AuAgCa$_{4}$O$_{6}$ [Cmcm], at 20 GPa
functional: HSE06
calculated direct band gap: 2.672 eV

InAl$_{5}$P$_{2}$As$_{4}$ [P3m1], +2% axial strain along [1$\bar{1}$00] at fixed cross-section
functional: r²SCAN
calculated direct band gap: 1.597 eV

AlAgS$_{2}$ [P3m1], under +1.5% shear between [1$\bar{1}$00] and [0001]
functional: PBEsol
calculated direct band gap: 1.869 eV
measured: AlAgS2 (I-42d): band gap = 3.19 eV (the energy of the direct band-edge exciton, at 300 K, by thermoreflectance spectroscopy, on a single crystal)

HgZnCuBSe$_{4}$ [I$\bar{4}$], ε_[100] = +1%, uniaxial
functional: HSE06
calculated direct band gap: 1.271 eV
harmonic average of the effective mass of holes over crystal directions: 0.299 m₀

CdCuAgSiTe$_{4}$ [I$\bar{4}$]
functional: HSE06
calculated direct band gap: 1.156 eV

Pb$_{2}$SbTaO$_{6}$ [R$\bar{3}$], at 6 GPa
functional: rev-vdW-DF2
calculated direct band gap: 1.434 eV

ordered Ge$_{0.875}$Si$_{0.125}$ [P$\bar{4}$m2], -1.6% biaxial strain parallel to (001)
functional: r²SCAN
calculated direct band gap: 0.848 eV

Hf$_{3}$O$_{5}$ [C2/c]
functional: HSE06
remark: doubtful
calculated direct band gap: 0.344 eV

COSe [R3m], +4.5% biaxial strain parallel to (10$\bar{1}$0)
functional: HSE06+D3
calculated direct band gap: 5.587 eV
energy difference ΔE with respect to the unstrained lattice: 2.468 meV atom⁻¹
avg. in-plane stress (+ = tension): 0.375 GPa

HfSiC$_{2}$ [Pmc2$_{1}$]
functional: r2SCAN50
calculated direct band gap: 3.498 eV

GaSeBr7 [Pc], +1% uniaxial strain along [100]
functional: HSE06+D3(BJ)
calculated direct band gap: 3.200 eV

Sn$_{2}$AgLiTe$_{2}$F$_{2}$ [P$\bar{4}$m2]
functional: HSE06
calculated direct band gap: 1.921 eV

GaAl$_{2}$Cu$_{3}$Se$_{6}$ [C2]
functional: HSE06+D3
calculated direct band gap: 1.622 eV

PbMg2S3 [P3m1]
functional: LDA
calculated direct band gap: 1.522 eV

BiSBr [Pnma], in the BiSI lattice
functional: PBE0@PBE
calculated direct band gap: 3.481 eV
measured: BiSBr (Pnma): smallest direct gap = 2.03 eV (film, photothermal deflection spectroscopy)

InSc2Al4N7 [R3m], -1% biaxial strain in the (0001) plane
functional: PBEsol
calculated direct band gap: 1.482 eV

Cs$_{2}$SiF$_{6}$ [Fm$\bar{3}$m]
functional: LDA
calculated direct band gap: 6.940 eV

SnS$_{2}$ [R$\bar{3}$m], in the SnSe$_{2}$ lattice
functional: r2SCAN+D3(BJ)
calculated direct band gap: 1.691 eV
measured: unstrained SnS2 (P-3m1): smallest direct gap = 2.88 eV (optical measurement)

C$_{4}$H$_{12}$Br$_{6}$O$_{4}$Ta$_{2}$ [P$\bar{1}$]
functional: DD-RSH-CAM
calculated direct band gap: 5.086 eV

Si$_{2}$H$_{2}$Cl$_{4}$ [P2$_{1}$/c], at 1 GPa
functional: HISS
calculated direct band gap: 6.416 eV

B-Ta$_{2}$O$_{5}$ [C2/c], ε_[100] = -3%, uniaxial
functional: HSE06
calculated direct band gap: 5.053 eV
energy difference ΔE with respect to the unstrained lattice: 10.04 meV atom⁻¹
uniaxial tensile stress (negative in compression): -8.687 GPa
measured: unstrained Ta2O5 (Amm2): band gap = 4.0 eV (powder, diffuse reflectance)

GaHgN$_{3}$O$_{6}$ [R3]
functional: PBEsol
calculated direct band gap: 1.494 eV

SnPb$_{2}$STe$_{2}$ [I4/mmm], at 4.5 GPa
functional: HSE06
calculated direct band gap: 0.285 eV

Al2SiO5 [Cmcm]
functional: SCAN+rVV10
calculated direct band gap: 6.542 eV
measured: Al2SiO5 (Pnma): band gap = 9.1 eV (single crystal, XPS valence edge plus core-level electron energy loss onset)